DFT results

According to HSE06, FeNiSi (P-62m) has a calculated band gap Eg of 0.00 eV.
At the HSE06 level, C12H18O2S (C2) shows a calculated band gap Eg of 4.59 eV.
At the r2SCAN level, Ga2 Ir1 Sr2 (#12) shows a distance between the nearest iridium and gallium atoms of 2.50 Å and a distance between the nearest strontium and gallium atoms of 3.19 Å.
According to r2SCAN+rVV10, Ca3Cu2Ge2P4 (P-3m1) has an EF-referenced center of mass of the occupied P 3p partial DOS of -3.75 eV.
According to r2SCAN, N1 Zr3 (#167) has a shear modulus G of 69.0 GPa, a Young modulus of 178 GPa, a Poisson ratio of 0.29, a density ρ of 6.55 g/cm^3, a bulk modulus B of 140 GPa and an elastic anisotropy index Aᵁ of 0.18.
According to r2SCAN+rVV10, the 119Sn Mössbauer spectrum of Ag1 Au1 Sn2 Te4 (#10) has a ⟨δ⟩ relative to CaSnO3 or SnO2 of 2.76 mm/s.
Experiment gives NiPt (disordered, Fm-3m) a saturation moment per atom of 0.25 μB (disordered, vibrating sample magnetometer). According to r2SCAN, L10 NiPt (P4/mmm) has a magnetization of 0.57 T and a spin polarization at EF of -61 %.
At the r2SCAN+rVV10 level, Ac1 Mg3 Sb3 (#148) shows a band center ε_5p − E_VBM of occupied Sb states of -1.78 eV.
At the r2SCAN shifted to the HSE06 gap level, I2 Li1 O4 Sb3 (#38) shows a static index of refraction (electronic only) of 2.57, an electronic part of the relative permittivity (εel) of 6.61, a n(589 nm) of 2.80, a long-wavelength Δn of 0.160, a double refraction for 589 nm light of 0.214 and a threshold energy for direct absorption of 1 per micrometer of 2.76 eV.
At the r2SCAN+rVV10 level, C14H12MnNO3 (P-1) shows a Mn quadrupolar coupling magnitude of 56.6 MHz and a highest-frequency Mn NQR line of 16.5 MHz.
According to r2SCAN+U shifted to the HSE06 gap, K2CoWO2(PO4)2 (P41212) has a real part of the refractive index at 589 nm with the electric field perpendicular to c of 1.78 and a refractive index nc at 589 nm of 1.84.
Experiment gives SrTaO2N (alloy, I4/mcm) a band gap of 2.11 eV. According to HSE06, SrTaO2N (Pmn21) has a calculated band gap Eg of 2.16 eV.
According to r2SCAN+U, Cr1 O7 P2 Rb1 (#14) has a distance to the convex hull of 0.0 meV/atom and a density ρ of 3.51 g/cm^3.
At the r2SCAN+rVV10 level, At4 Ca1 Sr1 (#10) shows an electron band mass of 0.32 mₑ.
According to r2SCAN shifted to the HSE06 gap, Ga1 O3 Sc1 (#15) has a n (E ∥ a, λ = 589 nm) of 1.89, an index of refraction along b at a wavelength of 589 nm of 1.92 and a refractive index along c* at a wavelength of 589 nm of 1.96.
According to r2SCAN+rVV10, Nb1 Ta1 Te4 (#187) has a plasma frequency of 1.74 eV, a √⟨v_F²⟩ of 3.09 ×10⁵ m/s, a bulk resistivity × electron mean free path of 52.8 ×10⁻¹⁶ Ω m², a ħω_p,min of 0.84 eV, an ωp,max of 2.05 eV and a ρ0λ along the best axis of 38.8 ×10⁻¹⁶ Ω m².
At the r2SCAN+SOC level, Rb2C3O3N3H (Cmcm) shows a VB spin splitting of 0.00 meV, a k-linear spin-splitting coefficient of the valence band of 0.00 eV Å, a magnitude of the conduction-band spin splitting of 0.00 meV and a spin-splitting parameter α of the conduction band of 0.00 eV Å.
At the r2SCAN+U level, Br8 Li2 Na1 Np1 (#2) shows a Na-site Vzz of -0.94 ×10²¹ V/m², an electric field gradient asymmetry η at the sodium nucleus of 0.45, a Na quadrupolar coupling magnitude of 2.37 MHz, a highest-frequency Na NQR line of 1.23 MHz, a Li-site Vzz of 0.101 ×10²¹ V/m² and an electric field gradient asymmetry η at the lithium nucleus of 0.79.
At the r2SCAN level, RbBaPO4 (Pnma) shows a shear modulus G of 29.9 GPa, a Young modulus of 76.9 GPa, a Poisson ratio of 0.28, a density ρ of 4.66 g/cm^3, a bulk modulus B of 59.3 GPa and an elastic anisotropy index Aᵁ of 0.03.
According to r2SCAN, Dy2 Er1 N4 Sm1 (#10) has an electron DOS effective mass of 0.49 mₑ, an effective DOS Nc (T = 300 K) of 8.5e+18 cm^-3, a spacing of the two lowest CBs of 0.01 eV, an effective mass of a hole (m*h) of 0.48 mₑ, a valence band DOS mass of 0.99 mₑ and an effective density of states for holes at T = 300 K of 2.5e+19 cm^-3.
According to r2SCAN, Ni2Pd3Cu3 (Immm) has an average net Bader charge per Ni atom of 0.16 e, an average net Bader charge per Pd atom of -0.30 e and an average net Bader charge per Cu atom of 0.19 e.
At the r2SCAN level, Ir1 Mo1 Rh1 W1 (#47) shows an elastic stiffness C11 of 470 GPa, an elastic stiffness C12 of 217 GPa, an elastic stiffness C13 of 289 GPa, an elastic stiffness C22 of 559 GPa, an elastic stiffness C23 of 212 GPa and an elastic stiffness C33 of 466 GPa.
According to r2SCAN+rVV10, As2 Si1 Te3 Y6 (#12) has a 4d-projected electron count per Y site in the occupied bands of 2.0, a 3p-projected electron count per Si site in the occupied bands of 3.3, an EF-referenced center of mass of the occupied Si 3p partial DOS of -1.92 eV, a 4s-projected electron count per As site in the occupied bands of 1.5, an EF-referenced center of mass of the occupied As 4s partial DOS of -11.31 eV and a 4p-projected electron count per As site in the occupied bands of 4.0.
According to r2SCAN+rVV10, CsSbCl4 (C2/m) has a Sb quadrupolar coupling magnitude of 185 MHz and a highest-frequency Sb NQR line of 55.5 MHz.